RhTeCl (C2/m): theory against experiment

Band gap
- measured: 0.7 eV (295 K, transmission EELS excitation onset)
- calculated, HLE17: 1.10 eV
- calculated, GW (G0W0 from r²SCAN): 1.47 eV
- calculated, evGW0: 1.35 eV
- calculated, LC-ωPBE: 6.20 eV
- calculated, GW (G0W0 from HSE06): 1.77 eV
- calculated, LDA: 0.58 eV
- calculated, evGW0@PBEsol: 1.22 eV
- calculated, r²SCAN+D4: 0.93 eV
- calculated, r²SCAN+rVV10: 0.90 eV
- calculated, HSE06: 1.66 eV
- calculated, PBEsol+DMFT: 0.86 eV
- calculated, MGGAC: 1.26 eV
- calculated, Hartree-Fock: 7.50 eV
- calculated, HSEsol: 1.60 eV